HSEsol gives VTaO$_5$ (space group P2$_1$/m) (ε = -3% along [100], all other strain components zero) a calculated smallest direct gap of 3.161 eV. HSE06@PBE gives Al$_4$S$_3$Se$_3$ (space group P2/m) (uniaxial strain ε = -1.5% along [100]) a calculated smallest direct gap of 1.305 eV. r2SCAN meta-GGA predicts that SiGe (space group Pm) (+0.8% uniaxial strain along [010]) has a calculated smallest direct gap of 0.482 eV. GW (G₀W₀@PBE) gives Ge$_3$SiO$_8$ (space group C2/m) (uniaxial strain ε = -0.8% along [100]) a calculated smallest direct gap of 4.627 eV. GGA-PBE gives CaPbSn2O6 (space group P4/mmm) a calculated smallest direct gap of 1.425 eV. r2SCAN meta-GGA gives GaScN$_2$ (space group P3m1) (pressurized to 3 GPa) a calculated smallest direct gap of 2.756 eV. GLLB-SC gives Sc2InN3 (space group Immm) a calculated smallest direct gap of 3.250 eV. WC predicts that tetragonal germanium(IV) oxide (uniaxial strain ε = -1.6% along [100]) has a calculated smallest direct gap of 1.051 eV. In the lab, unstrained GeO2 (rutile, P42/mnm) shows a band gap of 4.68 eV (10 K, optical absorption). LDA (VWN) gives A-type lanthanum sesquioxide (-2% equibiaxial strain in (0001)) a calculated smallest direct gap of 3.789 eV. In experiments on La2O3 (C-form, Ia-3), the optical gap is 5.6 eV (film, onset of strong absorption, UV absorption edge). GW (G₀W₀@PBE) predicts that BST 50/50 (space group Pm) (uniaxial strain ε = +3% along [100]) has a calculated smallest direct gap of 4.072 eV. In experiments on BaSrTi2O6 (alloy, Pm-3m), the smallest direct gap is 3.96 eV (film, optical transmittance). GLLB-SC predicts that a sheet of ZrS2 (+1.5% biaxial strain in its plane) has a calculated smallest direct gap of 3.176 eV. GGA-PBE gives Ga$_2$Al$_2$PAs$_3$ (space group Cm) a calculated smallest direct gap of 1.048 eV. HSE06@PBE predicts that a sheet of W2Se3S (+3% uniaxial strain along a shortest lattice vector, other dimensions held) has a calculated smallest direct gap of 1.878 eV. GGA-PBEsol gives Cu$_2$Ag$_3$Cl$_5$ (space group C2/m) (-2% equibiaxial strain in (010)) a calculated smallest direct gap of 0.646 eV. GGA-PBE gives Zr$_2$LaKO$_6$ (space group Pmm2) a calculated smallest direct gap of 3.524 eV. HSE06@PBE predicts that a 2D form of SnPbS$_2$ has a calculated smallest direct gap of 1.981 eV.